First-principles data

PaNiRhGa$_{2}$ (P4/nmm, No. 129) by r2SCAN (remark: the magnetic order is undecided) => net magnetization 0.15 μB per atom
Ba3HfSnSe4S3 (P63) by r²SCAN+rVV10 => net magnetization 0.00 μB per atom
orthorhombic Mo2 O6 Rb1 (Cmmm, no. 65) by r2SCAN => ΔE$_{f}$ -2.17 eV atom⁻¹
Cu$_{3}$HfTa$_{3}$O$_{12}$ (40$\bar{4}$1) (R$\bar{3}$, No. 148) by r2SCAN (remark: perhaps lowered by a distortion) => surface energy 0.10 J m-2
Cu$_{2}$Ti$_{3}$O$_{7}$ (P$\bar{1}$, No. 2) by HSE06 => calculated direct band gap 2.44 eV
chalcopyrite CdSnP2 (I-42d) by r2SCAN => calculated E$_{g}$ 0.78 eV; vs measured: band gap 1.17 eV (chalcopyrite)
beryllium sulfide (R3m, No. 160) by HSE06+D3 => V/N 13.8 Å3/atom
Pd6InBi11 (Cm) by r2SCAN => V/N 25.3 Å3/atom
Hf2NbC3 (P-3m1), (10-12) surface, slab: large by RPBE => RPBE adsorption energy of H -0.19 eV
Tl$_{2}$Nb$_{4}$O$_{11}$ (C2, No. 5) by r²SCAN+rVV10 => shear modulus G 30 GPa, Young modulus 79 GPa
B$_{2}$AsP (P3m1, No. 156) by r²SCAN+rVV10 => ΔE$_{f}$ -0.27 eV atom⁻¹
Re$_{5}$CN (P$\bar{6}$m2, No. 187) by r2SCAN => ΔE$_{f}$ -0.08 eV atom⁻¹
Gd$_{8}$Ta$_{7}$ReO$_{32}$ (C2, No. 5) by r2SCAN (remark: the magnetic order is undecided) => net magnetization 0.04 μB per atom
Ca$_{7}$Mn$_{8}$Si$_{17}$O$_{48}$ (P1, No. 1) by r²SCAN+U => incompressibility 84 GPa
calcium metagermanate (R$\bar{3}$, No. 148), Cl at an interstitial site (Cl$_{\mathrm{i}}$) by r²SCAN, against HSE06's band edges => depth of the donor charge transition level from the CBM 3.09 eV, acceptor CTL w.r.t. VBM 2.69 eV, deepest defect transition level, from the nearer of the VBM and CBM 2.69 eV
BaIr$_{2}$P$_{2}$ (10$\bar{1}$2) (P3$_{2}$21, No. 154) by r2SCAN => surface energy 1.14 J m-2
Lu$_{6}$WO$_{12}$ (R$\bar{3}$, No. 148) by HSE06 => calculated E$_{g}$ 4.32 eV
Hf9Ta7N24 (Pm), (001) surface by r2SCAN => surface energy 1.66 J m-2
ordered Al$_{2}$Ge$_{4.5}$Si$_{0.5}$O$_{13}$ (P1, No. 1) by r²SCAN+rVV10 => ΔE$_{f}$ -2.32 eV atom⁻¹
Cs$_{2}$LiAlAs$_{2}$ (Ibam, No. 72) by diffusion Monte Carlo on cohesion (with LDA's fixed nodes, against r²SCAN+rVV10) => cohesive energy correction ΔE$_{coh}$ from diffusion quantum Monte Carlo -0.13 eV atom⁻¹
Sc$_{4}$Zr$_{2}$Nb$_{4}$GeC$_{8}$ (R$\bar{3}$m, No. 166) by r2SCAN => V/N 13.4 Å3/atom
Sc$_{2}$Hf$_{5}$NbN$_{8}$ (I4/mmm, No. 139) by r2SCAN => incompressibility 269 GPa
Cs$_{2}$RbPd$_{3}$In$_{5}$ (P$\bar{3}$m1, No. 164) by r²SCAN+rVV10 => calculated E$_{g}$ 0.00 eV
BaB6C15N3 (R32) by r2SCAN => V/N 13.9 Å3/atom
Ti4SnSb3 (P63/mmc) by r2SCAN (remark: the magnetic order is undecided) => largest local moment 0.22 Bohr magnetons, μ$_{0M}$ 0.00 T, Fermi-level spin polarization magnitude 0.00 %, magnetic energy difference ΔE = E$_{other}$ − E$_{FM}$ (lowest-energy other order) -1 meV per magnetic atom
Ba2PbWO6 (C2/m), (11-2) surface by r2SCAN => E$_{vac}$ − E$_{VBM}$ 5.69 eV
IrSbTe (P2$_{1}$3, No. 198) by r²SCAN+rVV10 => density 11.03 g/cm³, formation energy ΔE$_{cp}$ relative to the most competing phases -99 meV per atom, atomization energy per atom 4.74 eV atom⁻¹; vs measured: density 11.2 g/cm³ (pyrite type, 298 K, ordered, X-ray density)
Ag$_{24}$PdS$_{7}$Br$_{8}$ (P$\bar{1}$, No. 2) by r²SCANh => calculated E$_{g}$ 1.46 eV
PbSb2O6-type calcium metaantimonate (0001) by r2SCAN => E$_{vac}$ − E$_{VBM}$ 5.69 eV
MgTa2O6 (P321) by r2SCAN => V/N 11.5 Å3/atom; vs measured: MgTa2O6 (P42/mnm): volume 11.38 Å³/atom (diffraction)
Hf2Si3 (Pmma) by r2SCAN => calculated E$_{g}$ 0.00 eV
LaHfN$_{2}$ (R$\bar{3}$m, No. 166) by PBEsol => density 10.16 g/cm³, formation energy ΔE$_{cp}$ relative to the most competing phases 85 meV per atom, density of states at the Fermi level 0.31 per eV per atom